Computed values

DFT-PBEsol run on monoclinic Ga2SSeTe in Cm, no. 8 finished: hole effective mass mh* harmonically averaged over directions = 0.588 m_0, modulus of rigidity (Hill average) = 18.52 GPa, Hill Young's modulus EH = 45.97 GPa, Poisson's ratio (Voigt–Reuss–Hill average) = 0.241, aggregate compressional wave velocity VP = 3.331 km/s
r2SCAN+rVV10 run on 14H-PbI2 in P3m1, sheet, 4 layers finished: calculated energy band gap = 2.65 eV; vs experimental value: PbI2 (R-3m): band gap 2.98 eV (film, 1 layer, scanning tunnelling spectroscopy)